1. InPS4 [I-4]: r2SCAN0 calculated band gap 4.60 eV [experiment: band gap = 3.44 eV]
2. rock-salt NaBr [Fm-3m], on the r2SCAN+rVV10 structure: DD-r2SCANH with spin-orbit coupling calculated band gap 7.19 eV [experiment: band gap = 7.1 eV]
3. iron orthogermanate [Fd-3m]: AM05 calculated band gap 0.00 eV [experiment: optical gap = 2.3 eV (spinel, single crystal, approximate, optical absorption edge)]
4. wulfenite (lead molybdate) [I41/a], r2SCAN-optimized structure: HSE06 calculated band gap 3.75 eV
5. K2Mn(SO4)2·2H2O [P-1]: r2SCAN calculated band gap 3.96 eV
6. orthorhombic PdSe2 [Pbca], on the r2SCAN structure: evGW0 calculated band gap 0.95 eV [experiment: band gap = 0.4 eV (thermal gap)]
7. CsInCl3 [I4/m], on the r2SCAN+rVV10 structure: TASK calculated band gap 2.75 eV [experiment: optical gap = 2.9 eV (charge-ordered distorted double perovskite, 300 K, optical absorbance in diamond anvil cell)]
8. tungsten oxytetrafluoride [P-1]: optB88-vdW calculated band gap 4.31 eV
9. potassium hydroxide [P21/c]: r2SCAN+D3 calculated band gap 4.69 eV
10. defect chalcopyrite zinc thiogallate, r2SCAN-optimized structure: LAK calculated band gap 3.36 eV
11. Al2SiO4(OH)2 [Pnma]: HSEsol calculated band gap 7.56 eV
12. Cs2AgF4 [Cmce]: r2SCAN+D4 calculated band gap 0.72 eV [experiment: Cs2AgF4 (phase not stated): optical gap = 2.2 eV (optical absorption)]
13. chalcopyrite CuAlS2 [I-42d], on the r2SCAN structure: HISS calculated band gap 3.63 eV [experiment: band gap = 3.5 eV (chalcopyrite)]
14. titanium tetrachloride [P21/c]: LAK calculated band gap 3.69 eV
15. CsYHgSe3 [Cmcm]: vdW-DF2 calculated band gap 1.11 eV [experiment: band gap = 2.54 eV (orthorhombic, single crystal, (001) face, measured on (001) crystal face)]
16. Mg7Si4O14(OH)2 [C2]: MS2 calculated band gap 4.97 eV
17. dicalcium cuprate [Immm]: r2SCAN+rVV10 calculated band gap 1.14 eV [experiment: band gap = 1.7 eV (electron spectroscopy)]
18. Ba2BiInSe5 [Cmc21], on the r2SCAN+rVV10 structure: an optimally tuned hybrid with spin-orbit coupling calculated band gap 1.90 eV [experiment: band gap = 1.4 eV]
19. Ba4B11O20F [Cmc21], on the r2SCAN structure: an optimally tuned hybrid with spin-orbit coupling calculated band gap 8.54 eV
20. SrMg3SiN4 [I41/a], on the r2SCAN structure: HSE06 with spin-orbit coupling calculated band gap 3.76 eV [experiment: optical gap = 3.9 eV (tetragonal, UCr4C4-type)]
21. In4(P2S6)3 [P21/c], after r2SCAN+rVV10 structural relaxation: HSE06 calculated band gap 2.54 eV
22. 1T-ZrS2 [P-3m1], on the r2SCAN+rVV10 structure: PBEsol with its own U and V calculated band gap 1.46 eV [experiment: band gap = 1.68 eV (C6, indirect)]
23. KAg2SbS4 [I-42m], on the r2SCAN+rVV10 structure: PBE0 calculated band gap 1.93 eV
24. chalcopyrite zinc tin arsenide [I-42d], after r2SCAN+rVV10 structural relaxation: G0W0 from r2SCAN calculated band gap 0.68 eV [experiment: band gap = 0.73 eV]